Computed values

- tetragonal Ti3HfO8 (P422, tetragonal), using the HfZr3O8 cell parameters: DFT-PBEsol calculated energy band gap 1.83 eV
- tetragonal CuPS3 (P42/mnm, tetragonal): DFT-HSE06 calculated energy band gap 2.39 eV [measured: band gap 2.2 eV (298 K, UV-vis diffuse reflectance)]